Simulation summary

r2SCAN+rVV10 gives triclinic Hg3 O6 W1 (P-1, #2) a bulk modulus K of 70 GPa.
r2SCAN+rVV10 predicts that monoclinic Au3 Hg1 I3 (C2/m, #12) has a bulk modulus K of 17 GPa.
r2SCAN+U gives monoclinic Li4 Ni1 O8 P2 (P2<sub>1</sub>/c, #14) a bulk modulus K of 47 GPa.
DFT (r2SCAN) predicts that CrAsO4 (Pnma) has a bulk modulus K of 109 GPa.
r2SCAN+rVV10 gives In7AlSb8 (F-43m) a bulk modulus K of 47 GPa.
DFT (r2SCAN) gives Ba2PtAu (Amm2) a bulk modulus K of 40 GPa.
r2SCAN+rVV10 gives tetragonal Ba3 Cl2 In2 O5 (I4/mmm, #139) a bulk modulus K of 80 GPa.
DFT (r2SCAN) predicts that K3MnO3 (P21/c) has a bulk modulus K of 43 GPa.
DFT (r2SCAN) predicts that MnCo4Ga5 (P4/mmm) has a bulk modulus K of 153 GPa.
DFT (r2SCAN) gives hexagonal Ge3 Mg2 O8 (P6<sub>3</sub>mc, #186) a bulk modulus K of 163 GPa.
DFT (r2SCAN) predicts that orthorhombic silver thioarsenate (Ag<sub>3</sub>AsS<sub>4</sub>) (Pmn2<sub>1</sub>, #31) has a bulk modulus K of 47 GPa.
DFT (r2SCAN) predicts that orthorhombic In1 Zn1 (Cmcm, #63) has a bulk modulus K of 50 GPa.
DFT (r2SCAN) gives orthorhombic Ba2 Ga1 Ge1 (Amm2, #38) a bulk modulus K of 28 GPa.
DFT (r2SCAN) gives orthorhombic Au1 Si1 (Cmcm, #63) a bulk modulus K of 65 GPa.
DFT (r2SCAN) gives LaMg5Ir2 (Immm) a bulk modulus K of 68 GPa.
DFT (r2SCAN) gives rhombohedral As2 Fe4 Na1 (R-3m, #166) a bulk modulus K of 62 GPa.
r2SCAN+rVV10 gives orthorhombic Ag2 Hg1 S1 Se3 Si1 (Pmn2<sub>1</sub>, #31) a bulk modulus K of 57 GPa.
r2SCAN+rVV10 gives AlF3 (Pm-3m) a bulk modulus K of 139 GPa. As measured, AlF3 (R-3c) has a bulk modulus of 53.06 GPa (powder, 295 K, diamond-anvil X-ray diffraction).
r2SCAN+rVV10 gives orthorhombic Ba2 O7 Ta2 (Cmcm, #63) a bulk modulus K of 108 GPa.
DFT (r2SCAN) gives cubic N4 Y1 Zr3 (Pm-3m, #221) a bulk modulus K of 238 GPa.
DFT (r2SCAN) predicts that monoclinic Cd1 Mg2 O6 W1 (P2<sub>1</sub>, #4) has a bulk modulus K of 158 GPa.
DFT (r2SCAN) gives cubic ordered AlSb<sub>0.125</sub>P<sub>0.875</sub> (F-43m, #216) a bulk modulus K of 84 GPa.
DFT (r2SCAN) gives trigonal Mn2 O6 Y1 (P-31m, #162) a bulk modulus K of 173 GPa.
DFT (r2SCAN) predicts that CaPtAl (Pnma) has a bulk modulus K of 90 GPa.
DFT (r2SCAN) gives CuInW2O8 (C2/c) a bulk modulus K of 137 GPa.
r2SCAN+rVV10 gives monoclinic Ag1 Te2 Tl3 (P2<sub>1</sub>/c, #14) a bulk modulus K of 30 GPa.
DFT (r2SCAN) gives ZrVAs (Pnma) a bulk modulus K of 141 GPa.
DFT (r2SCAN) gives SrLu2O4 (Pnma) a bulk modulus K of 136 GPa.
r2SCAN+U+rVV10 gives trigonal Cl6 Mn2 Tl1 (P-31m, #162) a bulk modulus K of 36 GPa.
r2SCAN+rVV10 predicts that triclinic Br1 Se1 Te1 (P-1, #2) has a bulk modulus K of 13 GPa.
DFT (r2SCAN) predicts that tetragonal Nb5 Se4 (I4/m, #87) has a bulk modulus K of 122 GPa.
DFT (PBEsol) gives orthorhombic La7 N2 Sn3 (Cmmm, #65) a bulk modulus K of 64 GPa.